Computed values

Crystal  Symmetry  System  Functional  Result  measured
hexagonal Nb3CrS6  P6322  -  DFT (PBE)  volume 18 Å³ per atom  -
tetragonal MnVSi4  P4/mmm  spin-unpolarized  r2SCAN meta-GGA  formation energy -0.3 eV per atom  -
trigonal RbSbAs2O8  P-3  -  r²SCANh  magnetic moment 0.0 μB per atom  -
monoclinic Cu3LiS2  C2/m  -  r²SCAN+rVV10  magnetic moment 0.0 μB per atom  -
trigonal SnK2As2S6  P-3  -  DFT (PBE)  volume 27 Å³ per atom  volume = 25.59 Å³/atom (293 K, diffraction)
monoclinic RbPO3  P21/c  -  r2SCAN meta-GGA  electronic permittivity by r2SCAN 2.31  -
L21 MnFe2Ge  -  -  r2SCAN meta-GGA  density 8.18 g/cm³; energy above competing phases 132 meV/atom; cohesive energy 4.10 eV/atom; states at Fermi level 0.58 per eV per atom  -
hexagonal GaAuTi  P63/mmc  -  r2SCAN meta-GGA  formation energy -0.5 eV per atom  -